Calculated properties

ordered GaTe0.75S0.25 (P3m1), (0001) in-plane biaxial strain of -3% by PBE+D3 → cell volume per atom 28 Å^3/atom
ordered Hf0.5Ti0.5S2 (P3m1) by rev-vdW-DF2 → cell volume per atom 21 Å^3/atom
Zn2Cd3Mg3S8 (C2/m) by HSE06@PBE → calculated minimum direct energy gap 1.974 eV
VZrN2 (P4/mmm) by PBEsol → ρ 6.799 g/cm³, nearest-neighbor distance averaged over all atoms 2.182 angstrom, unit cell dimension a 3.085 angstrom, lattice parameter c 4.366 angstrom, average V-site bond length (6 nearest neighbors) 2.182 angstrom
WZ GaAs by GFN1-xTB (tight binding) (remark: without LO-TO splitting) → maximum zone-center phonon frequency (no LO-TO splitting) 216 cm⁻¹; vs experiment: GaAs (P63mc): highest zone-centre phonon 267 cm⁻¹ (nanostructure, Raman scattering at room temperature)
δ-NbN, pressure: 12 GPa by r2SCAN → average DOS within approximately ±0.2 eV of the Fermi level 0.416 states/eV per atom, average electron speed at the Fermi level 9.125 10⁵ m/s
ThO2 (I41/amd) by r2SCAN → E − E_fluorite 263.3 meV atom⁻¹
ordered MoS0.5Se1.5, nanosheet, isotropic in-plane strain of -1.6% by PBEsol → calculated band gap 1.6 eV